Formula, Symmetry, Case, Method, Remark, Result, experiment
copper(I) tetrathiophosphate, Pmn2₁, -, r2SCAN, -, volume per atom 17.1 Å³ per atom, volume = 17.52 Å³/atom (diffraction)
Pt₅InP, P4/mmm, "(100) surface plane, terminated by half a layer of Pt₂In, with Pt₃P beneath", r2SCAN, -, specific surface energy 1.79 J/m2, -
Sb₁₆Se₂₁S₃, P-1, "(1-11) surface plane, terminated by 4 Se, with 3 Se beneath", r2SCAN+rVV10, -, specific surface energy 0.27 J/m2, -
Zn2SnGeN4, I-4, "(110) surface, ending in ZnGeN2 over N, from the bulk band edges", HSE06, -, CBM depth below vacuum 4.66 eV, -
Ce₂NCl₃, Ibam, "(010) surface plane, Cl-terminated, with Ce beneath, from the bulk band edges", HSE06, -, IP 6.39 eV, -
Ba₈RhAu₂, C2/m, -, r2SCAN+rVV10, -, layer thickness between outermost atomic planes 5.29 Å; interlayer spacing in the crystal 7.84 Å; shortest interlayer contact distance d_min 4.61 Å, -
Cd₇ZnTe₈, F-43m, "N-on-Te substitution, reduced coordinates (0.87, 0.87, 0.87), position 16e", r2SCAN+rVV10 with HSE06 band edges, -, (0/-1) level relative to the valence band maximum 0.08 eV; (0/-1) level's depth below the conduction band minimum 1.53 eV, -
La3Au3Bi4, I-43d, "(211) surface, ending in Bi over La, from the bulk band edges", r2SCAN+rVV10, -, CBM depth below vacuum 3.55 eV, -
La₅Si₃, I4/mcm, "(101) surface plane, terminated by half a layer of La, with La and Si beneath", r2SCAN, -, local magnetic moment of the topmost La atoms 0.14 μB, -
stibnite diantimony trisulfide, -, "Sb antisite on the S site, Wyckoff 4c, x = 0.38, y = 0.25, z = 0.56, in the chemical potential limit that most favors the defect", r2SCAN+rVV10 with HSE06 band edges, -, formation energy at the VBM for charge state +3 -1.38 eV; formation energy at the VBM for charge state +2 -0.22 eV; formation energy at the VBM for charge state +1 -0.05 eV; formation energy at the VBM for charge state 0 1.16 eV; formation energy at the VBM for charge state -1 1.99 eV, -
ZnNi₂O₄, I4₁/a, "(110) surface plane, Zn-terminated, with O beneath and, on the other side, O-terminated, with Ni₂O₂ beneath", r2SCAN, -, average surface energy 1.18 J/m2; mean surface stress (fxx + fyy)/2 (tension positive) 1.3 N/m, -
BeSiP₂, I-42d, "Si antisite on the P site, growth conditions most conducive to defect formation", r2SCAN with HSE06 band edges, -, formation energy at the VBM for charge state +1 1.67 eV; formation energy at the VBM for charge state 0 1.49 eV; formation energy at the VBM for charge state -1 2.35 eV, -
BiSbTe₃, P2/m, Mn-on-Sb substitution, r2SCAN+rVV10 with HSE06 band edges, further charges may be stable, number of unpaired electrons in the -1 charge state 5, -
gallium orthovanadate, C2/m, "O-site vacancy, 4i site at (0.14, 0, 1.0)", HSE06, -, (+2/+1) level relative to the valence band maximum 2.17 eV; (+2/+1) level's depth below the conduction band minimum 1.55 eV, -
lithium orthophosphate, Pnma, "(100) surface plane, Li₂O₂-terminated, with PO beneath", r2SCAN, -, energy of filled surface states above the top of the valence band 0.29 eV; direction-averaged surface stress (tensile positive) -0.1 N/m, -
Y₄Ga₂O₉, P2₁/c, electron trapped by its own lattice distortion, r2SCAN, -, self-trapping energy EST 0.65 eV; depth of the level below the bottom of the conduction band 2.39 eV; lattice distortion energy 1.74 eV; barrier height for site-to-site hopping 0.65 eV, -